First-principles data

cubic Mg2Si (magnesium silicide) in Fm-3m, #225, Pd_Mg, 1 in 32
functional: MACE-MPA-0 (machine-learned potential)
energy of substitution: -0.52 eV

Zr4Zn2S in C2/m, (100) surface, 13.3 Å film
functional: vdW-DF3-opt2
work function Φ: 3.94 eV

Sr2CaAu in Pnma, (100) surface, 11.9 Å film
functional: r2SCAN+D3(BJ)
work function Φ: 2.63 eV

Cu4Hg2Si2Te3S5 in Pm
functional: PBEsol
enthalpy of mixing ΔH_mix from the Pmn21 end members Cu2HgSiS4 and Cu2HgSiTe4: 47.57 meV/atom

(101) tetragonal Ti-Ta-Ni-Al compound Ti2TaNi2Al5 surface in P4/mbm, #127, 7.1 Å film
functional: vdW-DF2
remark: doubtful: it includes the strain energy of another functional's geometry
surface energy σ: 1.71 J/m2

(001) monoclinic Ba1 Se3 Si1 surface in C2/m, #12, 5.3 Å film
functional: HSE06
⟨dNN⟩: 2.446 Å
separation of the film's two opposite outermost atomic planes: 2.785 Å
minimum nearest-neighbour distance: 2.222 Å

tetragonal Ta2WO6 (tantalum tungsten oxide) in P4_2/mnm, #136, (001) facet, 12.7 Å film
functional: HSE06
remark: doubtful: it includes the strain energy of another functional's geometry
surface energy σ: 2.03 J/m2

monoclinic K2ZnTe2 (potassium zinc telluride) in C2/c, #15, neutral K_i, 30-atom cell
functional: vdW-DF-C09
computed largest energy gap near the Fermi level: 2.092 eV
computed E_gap (HOMO-LUMO): 0.000 eV
experiment: undoped K2ZnTe2 (Ibam): band gap = 3.0 eV (powder, optical)

MgLa2Ge2 in P4/mbm, neutral Ge-on-Mg antisite, 30-atom cell, from the pure elements
functional: r2SCAN+SOC
remark: doubtful: it includes the strain energy of another functional's geometry
defect formation enthalpy ΔHf: 0.47 eV

tetragonal Ca-La-Au compound Ca2LaAu2 in P4/mbm, #127
functional: r2SCAN+SOC
remark: doubtful: it includes the strain energy of another functional's geometry
E_f: -0.72 eV atom⁻¹

tetragonal Pd7SnGe2 (palladium tin germanide) in I4/mmm, #139
functional: rev-vdW-DF2
computed electronic band gap: 0.00 eV

SrNi4O8 in R-3m, Hf substituting for Ni (site 1 of 2), 1 in 8
functional: r2SCAN
remark: doubtful: it includes the strain energy of another functional's geometry
energy of substitution: -7.64 eV

PbTe (lead telluride), (11-20)-oriented film, about 11 Å thick, with Hg for the outermost Pb
functional: optB86b-vdW
ionization potential: 4.97 eV

(111) cubic La-Ni-Sn compound La6NiSn2 surface in Fm-3m, #225, 5.9 Å film
functional: PBEsol
work function Φ: 2.84 eV

orthorhombic NbVO5 (niobium vanadium oxide) in Pnma, #62, Au_V, 1 in 4
functional: r2SCAN+D3(BJ)-ATM
computed E_gap (HOMO-LUMO): 0.000 eV

tetragonal BaSc2O4 (barium scandium oxide) in I4_1/amd, #141, Br_O, 1 in 16
functional: r2SCAN+D3(BJ)-ATM
computed largest energy gap near the Fermi level: 2.914 eV
computed E_gap (HOMO-LUMO): 0.578 eV